DFT results

We ran SevenNet-l3i5 (machine-learned potential) on Ta2AlC (R3m, rhombohedral) and found that its stiffness matrix element C44 is 65.86 GPa, its ν (Hill average) is 0.339, its polycrystalline longitudinal sound velocity is 4.798 km s⁻¹, its vt (polycrystal) is 2.368 km s⁻¹ and its θD from the mean sound velocity is 324.1 K. In the lab, Ta2AlC (211 MAX phase, P63/mmc) shows a Poisson's ratio of 0.2, a longitudinal speed of sound of 5350 m/s, a transverse speed of sound of 3250 m/s and a Debye temperature of 326 K (calorimetric). We ran MACE-MPA-0 (machine-learned potential) on MnGa3 (P42/mnm, tetragonal) and found that its stiffness matrix element C44 is 58.01 GPa, its ν (Hill average) is 0.279, its polycrystalline longitudinal sound velocity is 4.680 km s⁻¹, its vt (polycrystal) is 2.592 km s⁻¹ and its θD from the mean sound velocity is 336.3 K. When HfPdNiAl (P-3m1, trigonal) is calculated with MACE-MPA-0 (machine-learned potential), the stiffness matrix element C44 is 49.75 GPa, the ν (Hill average) is 0.333, the polycrystalline longitudinal sound velocity is 4.916 km s⁻¹, the vt (polycrystal) is 2.460 km s⁻¹ and the θD from the mean sound velocity is 327.6 K. When ordered Hg0.4Zn0.6Se0.2Te0.8 (R3m, rhombohedral) is calculated with GGA-PBEsol, the stiffness matrix element C44 is 17.02 GPa, the ν (Hill average) is 0.325, the polycrystalline longitudinal sound velocity is 3.310 km s⁻¹, the vt (polycrystal) is 1.685 km s⁻¹ and the θD from the mean sound velocity is 182.4 K. We ran GGA-PBEsol on ordered Ga0.25Al0.75As0.25Sb0.75 (P3m1, trigonal) and found that its stiffness matrix element C44 is 23.27 GPa, its ν (Hill average) is 0.283, its hardness (Vickers, empirical estimate) is 4.239 GPa, its polycrystalline longitudinal sound velocity is 4.567 km s⁻¹, its vt (polycrystal) is 2.512 km s⁻¹ and its θD from the mean sound velocity is 275.9 K. When Ru3Rh3Co2 (R-3m, rhombohedral) is calculated with SevenNet-l3i5 (machine-learned potential), the stiffness matrix element C44 is 83.85 GPa, the ν (Hill average) is 0.337, the polycrystalline longitudinal sound velocity is 5.800 km s⁻¹, the vt (polycrystal) is 2.878 km s⁻¹ and the θD from the mean sound velocity is 403.8 K. When Pd3C (P6322, hexagonal) is calculated with PET-OMAD-S (machine-learned potential), the stiffness matrix element C44 is 79.63 GPa, the ν (Hill average) is 0.354, the polycrystalline longitudinal sound velocity is 5.223 km s⁻¹, the vt (polycrystal) is 2.484 km s⁻¹ and the θD from the mean sound velocity is 356.4 K. When Sc4SnBiN2 (P-6m2, hexagonal) is calculated with PET-OMat-S (machine-learned potential), the stiffness matrix element C44 is 49.22 GPa, the ν (Hill average) is 0.266, the polycrystalline longitudinal sound velocity is 5.288 km s⁻¹, the vt (polycrystal) is 2.988 km s⁻¹ and the θD from the mean sound velocity is 380.4 K. We ran MACE-MPA-0 (machine-learned potential) on Zr3Ti3SiAs2 (P-62m, hexagonal) and found that its stiffness matrix element C44 is 104.8 GPa, its ν (Hill average) is 0.260, its polycrystalline longitudinal sound velocity is 6.423 km s⁻¹, its vt (polycrystal) is 3.656 km s⁻¹ and its θD from the mean sound velocity is 465.7 K. When Hf2Ta2C3 (R3m, rhombohedral) is calculated with PET-OMAD-S (machine-learned potential), the stiffness matrix element C44 is 72.44 GPa, the ν (Hill average) is 0.295, the polycrystalline longitudinal sound velocity is 5.020 km s⁻¹, the vt (polycrystal) is 2.705 km s⁻¹ and the θD from the mean sound velocity is 382.8 K. When KInCl3 (R-3, rhombohedral) is calculated with MACE-MPA-0 (machine-learned potential), the stiffness matrix element C44 is 6.80 GPa and the ν (Hill average) is 0.336. When ordered In0.5Ga0.5Se0.5Te0.5 (P3m1, trigonal) is calculated with PET-MAD-S 1.6+D3(BJ) (machine-learned potential), the stiffness matrix element C44 is 13.87 GPa and the ν (Hill average) is 0.257. When WPd4 (I4/m, tetragonal) is calculated with EAM (force field), the stiffness matrix element C44 is 58.98 GPa, the ν (Hill average) is 0.397, the polycrystalline longitudinal sound velocity is 3.980 km s⁻¹, the vt (polycrystal) is 1.647 km s⁻¹ and the θD from the mean sound velocity is 222.3 K. When SrRh2O6 (P-31m, trigonal) is calculated with GGA-PBEsol (remark: doubtful), the stiffness matrix element C44 is 35.81 GPa, the ν (Hill average) is 0.328, the polycrystalline longitudinal sound velocity is 5.216 km s⁻¹, the vt (polycrystal) is 2.639 km s⁻¹ and the θD from the mean sound velocity is 370.8 K. We ran MACE-MPA-0 (machine-learned potential) on VNi12Ga3 (P4/mmm) and found that its stiffness matrix element C44 is 118.8 GPa and its ν (Hill average) is 0.291. We ran r²SCAN on wurtzite InSb and found that its stiffness matrix element C44 is 17.70 GPa, its ν (Hill average) is 0.282, its polycrystalline longitudinal sound velocity is 3.587 km s⁻¹, its vt (polycrystal) is 1.978 km s⁻¹ and its θD from the mean sound velocity is 200.2 K. In the lab, InSb (F-43m) shows a Poisson's ratio of 0.298 (isotropic average of measured elastic constants), a longitudinal speed of sound of 3.59 km/s (293 K) and a transverse speed of sound of 1.91 km/s (293 K). In the lab, InSb (zinc blende, F-43m) shows a Debye temperature of 206 K (average value). We ran EAM (force field) on W2Mo5 (I4/mmm) and found that its stiffness matrix element C44 is 123.6 GPa, its ν (Hill average) is 0.301, its polycrystalline longitudinal sound velocity is 6.013 km s⁻¹, its vt (polycrystal) is 3.211 km s⁻¹ and its θD from the mean sound velocity is 425.7 K. We ran PET-OMAD-S (machine-learned potential) on La3AuZn2 (P4/mmm, tetragonal) (remark: doubtful: it relaxed to a cell whose proportions differ from the given one's by over 8%) and found that its stiffness matrix element C44 is 21.76 GPa, its ν (Hill average) is 0.385, its polycrystalline longitudinal sound velocity is 2.975 km s⁻¹, its vt (polycrystal) is 1.286 km s⁻¹ and its θD from the mean sound velocity is 147.7 K. We ran PET-OMat-S (machine-learned potential) on Hf3IrAl3Si2 (P-62m) and found that its stiffness matrix element C44 is 92.65 GPa, its ν (Hill average) is 0.299, its polycrystalline longitudinal sound velocity is 4.942 km s⁻¹, its vt (polycrystal) is 2.647 km s⁻¹ and its θD from the mean sound velocity is 343.6 K. When Sc2Hf2Co3 (R-3m, rhombohedral) is calculated with PET-OMat-S (machine-learned potential), the stiffness matrix element C44 is 63.50 GPa, the ν (Hill average) is 0.316, the polycrystalline longitudinal sound velocity is 4.602 km s⁻¹, the vt (polycrystal) is 2.385 km s⁻¹ and the θD from the mean sound velocity is 308.4 K. When ordered PbHgSe0.5S1.5 (P3m1, trigonal) is calculated with PET-MAD-S 1.6 (machine-learned potential), the stiffness matrix element C44 is 8.15 GPa, the highest Gamma-point phonon wavenumber of the calculated cell is 284.9 cm⁻¹, the mixing energy relative to PbHgS2 and PbHgSe2 in the P3m1 structure is 3.215 meV per atom, the ν (Hill average) is 0.370, the polycrystalline longitudinal sound velocity is 2.846 km s⁻¹ and the vt (polycrystal) is 1.291 km s⁻¹. We ran GGA-PBEsol on ZnGeWO6 (P-31c, trigonal) and found that its stiffness matrix element C44 is 121.6 GPa, its highest Gamma-point phonon wavenumber of the calculated cell is 850.4 cm⁻¹, its ν (Hill average) is 0.298, its polycrystalline longitudinal sound velocity is 6.809 km s⁻¹, its vt (polycrystal) is 3.652 km s⁻¹ and its θD from the mean sound velocity is 560.8 K. When ordered Sr0.5Ca0.5Pt3Ga2 (P6/mmm, hexagonal) is calculated with SevenNet-0 (machine-learned potential), the stiffness matrix element C44 is 34.40 GPa, the highest Gamma-point phonon wavenumber of the calculated cell is 239.9 cm⁻¹, the mixing energy relative to SrPt3Ga2 and CaPt3Ga2 in the P6/mmm structure is 0.300 meV per atom, the ν (Hill average) is 0.388, the polycrystalline longitudinal sound velocity is 3.962 km s⁻¹ and the vt (polycrystal) is 1.694 km s⁻¹. When Ru6Pt (P-3m1, trigonal) is calculated with PET-OMAD-S (machine-learned potential), the stiffness matrix element C44 is 131.1 GPa and the ν (Hill average) is 0.279.